Computed values

N12 gives PbTiAlSnO6 (space group Pm) a formation energy per atom of -2.11 eV atom⁻¹. PBEsol gives a slab cut parallel to the (100) plane of Ag₂BaGaGe (about 9 Å thick (on the ordered crystal's own axes)) a lattice parameter along the a axis of 4.549 Å, a lattice parameter b of 10.78 Å, a mean nearest-neighbour (NN) spacing of 2.764 Å and a vertical height h between the lowest and highest atoms of 6.958 Å. PBEsol predicts that Hf2CuGa2 (space group P4/mbm) (remark: without LO-TO splitting) has a highest optical phonon frequency at Γ of 256 cm-1. HISS gives F₆K₂Ni (space group Fm3̄m) a calculated band gap E_g of 5.61 eV. PBEsol gives AgIn₅La₆ (space group Cmmm) a formation energy per atom of -0.47 eV atom⁻¹. r2SCAN predicts that Ba2SiSSe3 (space group P21/m) has a lattice parameter along the a axis of 6.911 Å, a lattice parameter b of 7.075 Å and a c of 9.151 Å. HSE06 predicts that MoW₆ (space group Fmmm) (remark: doubtful: it includes the strain energy of another functional's geometry) has a formation energy per atom of 0.00 eV atom⁻¹. rVV10 gives a sheet of Ag2BrCl3 (space group Pm) (1 layer) a cleaving energy of 0.36 J/m2. HSE06 predicts that a (110) film of Y3Zn2Ga (about 8 Å thick, with In for the outermost Ga) has a work function φ of 3.79 eV. PBEsol predicts that Ta₃W (space group P4/mmm) has a bulk modulus of 232 GPa. PET-OMat-S+D3(BJ) (machine-learned potential) gives Al10As8BiP (space group P-4) a mean atomic volume of 23.3 Å³ per atom. r2SCAN predicts that an As atom occupying a S lattice site (As_S) (site 1 of 3) in Ba₂GaLiS₄ (space group P2₁/m) (1 in 16) has a total spin moment per cell of 1 μ_B and a max. atomic spin moment m_s of 0.400 μ_B. MACE-MPA-0 (machine-learned potential) predicts that LaNiP₂Sc (space group P6₃mc) has a formation energy per atom of -1.34 eV atom⁻¹. PBEsol predicts that rutile-type IrO₂ has a mean atomic volume of 10.6 Å³ per atom. Experimentally, it has a volume of 10.68 Å³/atom (diffraction). WC gives CaIrPtSn₄Sr (space group Amm2) (remark: doubtful: it includes the strain energy of another functional's geometry) a ΔH_mix relative to Sr₂IrPtSn₄ (Amm2) and Ca₂IrPtSn₄ (Amm2) of 1.537 meV atom⁻¹. LDA predicts that Pt12AuSb3 (space group P4/mmm) has an average DOS within approximately ±0.4 eV of the Fermi level of 0.568 states/eV per atom.